DFT results

DFT (LDA) predicts that a Cu substitutional on Ni (CuNi) in MnFeNi$_2$ intermetallic in P4/mmm (6.25% Cu substitution) has a N(E) within ~0.4 eV of E$_F$ of 1.090 states/eV per atom, a spin polarization ratio near the Fermi energy of -22.44 %, a net magnetic moment of the simulation cell (spin only) of 57.34 μ_B and a maximum local spin moment of 3.133 μ_B. DFT-r2SCAN gives the (111) surface of Rb2PtI6 in Fm-3m (19.3 Å film) a theoretical direct band gap of 0.792 eV. As measured, bulk Rb2PtI6 (Fm-3m) has an optical gap of 1.33 eV (powder). DFT-PBEsol predicts that a (110) slab of TiCoCuAl intermetallic in P4mm (4.0 Å slab) has a surface energy σ of 1.82 J m⁻². DFT-PBEsol gives neutral B in an interstitial position ($\mathrm{B_{i}}$) in Ti$_3$CN$_2$ in P$\bar{3}$m1 (calculated in a cell of 24 atoms) a N(E) within ~0.4 eV of E$_F$ of 0.336 states/eV per atom. DFT-PBEsol predicts that a Te substitutional on Br (TeBr) in Na$_4$Br$_3$Cl in Pm$\bar{3}$m (16.7% Te substitution) has a net magnetic moment of the simulation cell (spin only) of 1 μ_B and a maximum local spin moment of 0.346 μ_B. DFT-PBEsol predicts that a (100) slab of Si$_2$CGe in Pmn2$_1$ (10.1 Å slab) has an ionization potential of 4.90 eV. PBE+rVV10L predicts that the (0001) surface of corundum-type In2O3 in R-3c (7.4 Å film) (remark: doubtful: it includes the strain energy of another functional's geometry) has a surface energy σ of 1.19 J m⁻². PBEsol+D3(BJ) gives a (010) slab of cadmium zinc selenide (Cd$_3$ZnSe$_4$) in Cm (4.2 Å slab) a conduction band minimum below the vacuum level of 3.34 eV. DFT-PBEsol predicts that the (100) surface of AlGaN2 in P-4m2 (11.0 Å film) has a surface energy σ of 2.18 J m⁻². HSE06@PBE predicts that the (010) surface of GeSiO4 in P21/c (6.5 Å film) has a theoretical direct band gap of 4.843 eV. DFT-r2SCAN predicts that a (11$\bar{2}$0) slab of calcium manganese phosphide (CaMn$_2$P$_2$) in P$\bar{3}$m1 (5.6 Å slab) (remark: doubtful) has an E$_{vac}$ − E$_F$ of 3.40 eV. PET-OMAD-S (machine-learned potential) gives the (11-20) surface of AuAsTe2 in P3m1 (7.0 Å film) (remark: doubtful) a surface energy σ of 0.13 J m⁻². PW91 gives a neutral missing S atom (VS) (site 4 of 5) in ZrHf$_3$S$_5$Se$_3$ in Pm (24-atom host supercell, chemical potentials taken from the elemental phases) (remark: doubtful: it includes the strain energy of another functional's geometry) a ΔE$_f$ of 3.83 eV. PET-OMat-S+D3(BJ) (machine-learned potential) gives the (100) surface of alpha-PbO2 in Pbcn (5.1 Å film) a surface energy σ of 1.21 J m⁻². DFT-PBE gives the (11-20) surface plane of In3TeSeS in P3m1 (4.1 Å thick layer) (remark: doubtful: it includes the strain energy of another functional's geometry) a surface energy σ of 0.14 J m⁻². DFT (LDA) gives the (001) surface of monoclinic ZrO2 in P21/c (7.8 Å film) (remark: doubtful: it includes the strain energy of another functional's geometry) a surface energy σ of 1.77 J m⁻². In the lab, ZrO2 (monoclinic, P21/c) shows a mean surface energy of 2.9 J/m² (surface enthalpy, hydrated surface, averaged over facets, calorimetry on nanoparticles). DFT-r2SCAN predicts that a Sn substitutional on Ti ($\mathrm{Sn_{Ti}}$) in TiVCN in R3m (14.3% Sn substitution) has a N(E) within ~0.4 eV of E$_F$ of 0.430 states/eV per atom. DFT (LDA) gives Si$_4$GeC$_3$ in P$\bar{4}$3m a volume of 12.3 Å³ per atom. DFT-r2SCAN gives Sb$_2$NbAsO$_{10}$ in Amm2 (remark: doubtful: it includes the strain energy of another functional's geometry) a formation enthalpy of -1.64 eV atom⁻¹. DFT-PBE predicts that a sheet of BN (boron nitride) has an ionization potential of 5.84 eV. PBEsol+D3 gives a (10$\bar{1}$0) slab of wurtzite magnesium telluride (11.9 Å slab) (remark: doubtful: it includes the strain energy of another functional's geometry) a surface energy σ of 0.43 J m⁻². DFT-PBE predicts that a (010) slab of Mg$_2$SnO$_4$ (magnesium orthostannate) in Pbam (9.8 Å slab) has a theoretical direct band gap of 3.028 eV. HSE06@PBE predicts that a (010) slab of cotunnite-type calcium fluoride (7.3 Å slab) has a theoretical E$_{gap}$ of 8.65 eV. Measurements on bulk CaF2 (Fm-3m) find a band gap of 12.1 eV (bulk). revPBE predicts that a (100) slab of t-hafnium oxide (8.9 Å slab) has an ionization potential of 4.90 eV.